Sc2AgTiN4 in P-6m2, C substituting for N (5-fold site), 6.25% C by DFT (PBEsol) => a-axis lattice constant 3.580 Å, c-axis length 9.220 Å, average distance from the dopant site to its 5 nearest neighbors 2.140 Å, per-atom volume change ΔV/V<sub>0</sub> 0.308 %
SSeSn in Cm, #8, Bi replacing Sn (next to 3 S and 3 Se), with 8.33% bismuth by PBE+D3(BJ) => a-axis lattice constant 13.06 Å, cell length b 7.538 Å, c-axis length 5.879 Å, average distance from the dopant site to its 6 nearest neighbors 2.800 Å, per-atom volume change ΔV/V<sub>0</sub> 0.146 %
Al<sub>5</sub>GaN<sub>6</sub> in P31m, #157, Cd replacing Al (site 2 of 2), with 20% cadmium by DFT (PBEsol) => a-axis lattice constant 5.534 Å, c-axis length 5.170 Å, average distance from the dopant site to its 4 nearest neighbors 2.221 Å, per-atom volume change ΔV/V<sub>0</sub> 7.510 %
CrSe<sub>4</sub>Ta in P-6m2, #187, vanadium replacing Ta, 1 of 4 replaced by rev-vdW-DF2 => a-axis lattice constant 3.318 Å, c-axis length 12.73 Å, average distance from the dopant site to its 6 nearest neighbors 2.524 Å
Ga4PAs3 in P3m1, Al substituting for Ga (site 3 of 4), 1 in 16 by DFT (PBE) => a-axis lattice constant 4.010 Å, c-axis length 13.20 Å, average distance from the dopant site to its 4 nearest neighbors 2.445 Å, per-atom volume change ΔV/V<sub>0</sub> -0.014 %
BiLi<sub>2</sub>NbO<sub>6</sub> in R3, #146, Mo replacing Bi, 1 of 4 replaced by DFT (PBEsol) => a-axis lattice constant 5.323 Å, c-axis length 14.30 Å, average distance from the dopant site to its 6 nearest neighbors 1.944 Å, per-atom volume change ΔV/V<sub>0</sub> -0.794 %
hafnium silicate in I-4m2, #119, Al replacing Si, +1% biaxial strain in the (001) plane (indexed on the ordered cell), 1 in 4 by DFT (PBE) => a-axis lattice constant 5.888 Å, c-axis length 8.433 Å, average distance from the dopant site to its 4 nearest neighbors 1.763 Å, per-atom volume change ΔV/V<sub>0</sub> 2.335 %
GaAlSb2 in P3m1 by DFT-LDA => a-axis lattice constant 4.294 Å, c-axis length 21.25 Å
AsGaIn<sub>2</sub>Sb<sub>2</sub> in P3m1, #156, Pb replacing In (next to 4 Sb), with 25% lead by DFT (PBEsol) => a-axis lattice constant 4.421 Å, c-axis length 22.27 Å, average distance from the dopant site to its 4 nearest neighbors 2.953 Å, per-atom volume change ΔV/V<sub>0</sub> 3.099 %
AlAsInP in Pmm2, #25 by r2SCAN meta-GGA => a-axis lattice constant 4.070 Å, cell length b 4.097 Å, c-axis length 5.794 Å, volumetric mass density 4.257 g/cc, mean nearest-neighbour (NN) spacing 2.455 Å, average distance d<sub>avg</sub> from Al to the 4 nearest atoms 2.432 Å
NiWO4 in P2/c by DFT (PBE) => a-axis lattice constant 4.610 Å, cell length b 5.708 Å, c-axis length 4.951 Å, volumetric mass density 7.812 g/cc, mean nearest-neighbour (NN) spacing 1.891 Å, β angle of the conventional unit cell 90.08 deg; vs measured: a = 4.599, b = 5.661, c = 4.907 Å (powder, on the paper's own axes)
ThSi in P63/mmc by r2SCAN meta-GGA => a-axis lattice constant 5.091 Å, c-axis length 6.035 Å
Fe<sub>5</sub>Ni<sub>3</sub> in C222, #21, Zn replacing Fe (site 3 of 4), +2% biaxial strain in the (001) plane (cubic {110}), 10% Zn substitution by DFT (PBEsol) => a-axis lattice constant 5.027 Å, cell length b 7.319 Å, c-axis length 4.913 Å, average distance from the dopant site to its 12 nearest neighbors 2.525 Å, per-atom volume change ΔV/V<sub>0</sub> 0.794 %
Hf2Ta3NbC6 in Pm by r2SCAN meta-GGA => a-axis lattice constant 5.539 Å, cell length b 3.197 Å, c-axis length 7.823 Å
hexagonal GaInO<sub>3</sub> by DFT (PBEsol) => a-axis lattice constant 3.325 Å, c-axis length 12.04 Å, volumetric mass density 6.702 g/cc, mean nearest-neighbour (NN) spacing 1.990 Å, closest atom–atom distance 1.919 Å; vs measured: a = 3.31, c = 12.039 Å (database record of J. Inorg. Nucl. Chem. 30)
magnesium orthosilicate in Fd-3m, #227, Sb replacing Si, 1 of 4 replaced by DFT (PBEsol) => a-axis lattice constant 8.243 Å, average distance from the dopant site to its 4 nearest neighbors 1.992 Å, per-atom volume change ΔV/V<sub>0</sub> 6.310 %
O<sub>5</sub>TiW in Cc, #9, Nb replacing W, 1 of 4 replaced by DFT (PBEsol) => a-axis lattice constant 12.53 Å, cell length b 4.815 Å, c-axis length 5.448 Å, average distance from the dopant site to its 6 nearest neighbors 1.990 Å, per-atom volume change ΔV/V<sub>0</sub> 0.434 %
Ge3Si3N8 in R3 by DFT (PBE) => a-axis lattice constant 9.473 Å, c-axis length 5.817 Å
PbS<sub>2</sub>Ta in P6<sub>3</sub>/mmc, #194, In replacing Pb, 1 of 8 replaced by DFT-LDA => a-axis lattice constant 3.299 Å, c-axis length 17.62 Å, average distance from the dopant site to its 2 nearest neighbors 2.854 Å, per-atom volume change ΔV/V<sub>0</sub> -0.314 %
LuN<sub>2</sub>Ti in P4/mmm, #123, Ge replacing N (next to 2 Lu and 4 Ti), 1 of 16 replaced by DFT (PBEsol) => a-axis lattice constant 3.199 Å, c-axis length 4.528 Å, average distance from the dopant site to its 6 nearest neighbors 2.434 Å, per-atom volume change ΔV/V<sub>0</sub> 4.209 %
NiPdSi<sub>2</sub> in P2<sub>1</sub>/m, #11, Ga replacing Si (8-fold site), with 6.25% gallium by DFT (PBE) => a-axis lattice constant 5.449 Å, cell length b 3.394 Å, c-axis length 5.950 Å, average distance from the dopant site to its 8 nearest neighbors 2.572 Å, per-atom volume change ΔV/V<sub>0</sub> 0.494 %
Co<sub>4</sub>GeSi in Pmc2<sub>1</sub>, #26, Fe replacing Co (next to 8 Co, 3 Ge and 2 Si), with 12.5% iron by DFT (PBEsol) => a-axis lattice constant 3.720 Å, cell length b 7.079 Å, c-axis length 4.890 Å, average distance from the dopant site to its 13 nearest neighbors 2.524 Å, per-atom volume change ΔV/V<sub>0</sub> 0.590 %
Mo<sub>2</sub>Se<sub>8</sub>TaW in P3m1, #156 by PBE+D3(BJ) => a-axis lattice constant 3.318 Å, c-axis length 25.40 Å
zinc-blende iron mononitride in F-43m, #216 by DFT (PBEsol) => a-axis lattice constant 4.175 Å, volumetric mass density 6.375 g/cc, mean nearest-neighbour (NN) spacing 1.808 Å, closest atom–atom distance 1.808 Å; vs measured: a = 4.307 Å (diffraction)